Calculated properties

| Formula | Space group | System | experimental value | Theory | Remark | Result |
|---|---|---|---|---|---|---|
| W₂Ta₅ | C2/m | (001) in-plane biaxial strain of -1.5%, no out-of-plane cell relaxation | - | DFT-HSE06 | - | average DOS within approximately ±0.2 eV of the Fermi level 0.696 states/eV per atom; E_strained − E_unstrained 13.61 meV atom⁻¹; mean biaxial stress (tension positive) -8.635 GPa |
| AuLaO₂ | Pnnm | +0.5% biaxial strain parallel to (010) | - | optB88-vdW | - | E_strained − E_unstrained 0.464 meV atom⁻¹; mean biaxial stress (tension positive) 0.859 GPa |
| ZnPb₃Se₂Te₂ | Pmm2 | - | - | MS-B86bl | doubtful | direction-averaged hole mass mh (harmonic mean) 0.286 m0 |
| NbO₂ (niobium dioxide) | P6₃/mmc | - | NbO2 (I41/a): formation enthalpy -190 kcal/mol (298 K) | r2SCAN+D3(BJ) | - | formation energy -2.5 eV/atom |
| IrLaSbO₆ | P312 | - | - | vdW-DF-C09 | - | magnetic moment 0.1 μB per atom |
| La2Rh3Ag | R-3m | - | - | DFT-r2SCAN | - | formation energy -0.6 eV/atom |
| Mo₃SSe₅ | Cm | - | - | r2SCAN+D3(BJ) | - | smallest first-neighbour distance of molybdenum 2.396 Å; maximum distance from Mo to its first-shell neighbors 2.533 Å |
| zircon-type bismuth vanadate | - | uniaxial strain ε = +0.75% along [001] | - | HSEsol | - | computed band gap 3.8 eV |
| IrGe | P6₃/mmc | - | IrGe (Pnma): formation enthalpy -66.21 kJ/mol (direct synthesis calorimetry) | PET-OMAD-S (machine-learned potential) | - | formation energy -0.3 eV/atom |
| Nb₃TeSe | Cmcm | - | - | r2SCAN+D3(BJ) | - | cell volume per atom 21 Å3/atom |
| Pt₄UB | P6/mmm | - | - | DFT-HSE06 | - | magnetic moment 0.3 μB per atom |
| CaV₂O₆ (calcium metavanadate) | C2/m | - | - | SevenNet-0 (machine-learned potential) | doubtful: it relaxed to a cell whose proportions differ from the given one's by over 8% | cell volume per atom 16 Å3/atom |
| S | C2/c | - | - | HSE06+D3 | - | average electron effective mass 1.01 m0 |
| CuPtNi2Al2 | Amm2 | -0.8% uniaxial strain along [001] | - | EAM (force field) | - | cell volume per atom 13 Å3/atom |
| La₂BaSe₃ | P3̄m1 | - | - | DFT-PBEsol | - | K0 63 GPa |
| C₄H₁₀Se | P1 | +0.5% biaxial strain parallel to (010) | - | r2SCAN+D3(BJ) | doubtful | cell volume per atom 9 Å3/atom |
| Al₄InP₂As₃ | Imm2 | - | - | OFR2 | - | average electron effective mass 0.35 m0 |
| KCN₅O₂ | Cc | - | - | DFT-r2SCAN | - | cell volume per atom 14 Å3/atom |
| Zn₆RuFe | Cmcm | - | - | DFT-r2SCAN | - | magnetic moment 0.0 μB per atom |
| MnSn4 | Fmmm | - | - | MACE-MPA-0 (machine-learned potential) | - | K0 40 GPa |
| CuCoY₄S₂ | Amm2 | - | - | DFT-r2SCAN | - | formation energy -1.2 eV/atom |
| NbCo4Ge3 | I4/mmm | - | - | rMS-RPBEl | - | average DOS within approximately ±0.2 eV of the Fermi level 0.560 states/eV per atom; DOS spin polarization near EF 21.03 %; max. atomic spin moment ms 0.737 μ_B |
| PtVSe₂Te₂ | - | freestanding sheet, with the lattice vectors of TaPtSe₂Te₂ | - | optB86b-vdW | - | average DOS within approximately ±0.2 eV of the Fermi level 0.525 states/eV per atom; DOS spin polarization near EF 47.87 %; max. atomic spin moment ms 0.932 μ_B |
| Al₃TaTi₂ | Cmmm | uniaxial strain ε = -3.6% along [100] | - | SOGGA11 | - | average DOS within approximately ±0.2 eV of the Fermi level 0.712 states/eV per atom; E_strained − E_unstrained 7.265 meV atom⁻¹; axial stress under uniaxial loading (tensile positive) -3.219 GPa |